DFT results

DFT-PBEsol predicts that Ta2Pt in #139 has an energy of formation of -0.43 eV per atom.
DFT-r2SCAN predicts that Ba3Mn2O3S4 in #173 (fixed Ba3V2O3S4 cell) has a mean distance to the nearest neighbour of 2.248 Å and a mean distance from the Mn site to its first shell of neighbours of 2.221 Å.
DFT-HSE06 predicts that URh2Si2 in #69 (biaxially strained by +2.25% in the (110) plane, cell otherwise fixed) has a net moment of 0.00 μB per atom.
HSE06+D3(BJ) gives Ti5SSe9 in #156 a calculated band gap of 0.00 eV.
optB88-vdW predicts that Hf2AlC MAX phase (remark: without LO-TO splitting) has a top optical phonon of 590 cm⁻¹.
DFT-r2SCAN gives LaInS2 in R-3m (-3% biaxial strain in the (0001) plane) a hole mass (harmonic mean over directions) of 0.389 m_e, an energy relative to the unstrained cell of 12.89 meV/atom and a mean in-plane stress, positive in tension of -2.395 GPa.
DFT-r2SCAN gives Ir2Sn2SeS in #7 ((010)-plane biaxial strain: +2.4%) a mean electron mass of 1.65 electron masses.
DFT-HSE06 gives Co3Ga2B2 in Cmmm a calculated band gap of 0.00 eV.
DSH gives Li3AgI4 in #38 a calculated smallest direct gap of 5.423 eV.
r2SCAN+D3(BJ) gives C10H8Br2Fe in #4 a volume of 11.4 Å³ per atom. Experimentally, it has a volume of 11.53 Å³/atom (100 K, diffraction).
SCAN+rVV10 predicts that ScIrCoGe in F-43m (at 10 GPa) has a density of states within about 0.2 eV of the Fermi level of 0.271 states/eV per atom, a mean Fermi velocity of 5.406 10⁵ m/s, a spin polarisation near the Fermi level of 82.88 % and a largest spin moment on one atom of 1.312 μB.
HSE12s predicts that ZrNbSe3Te in #6 ((001)-plane biaxial strain: -3%) has a calculated band gap of 0.00 eV.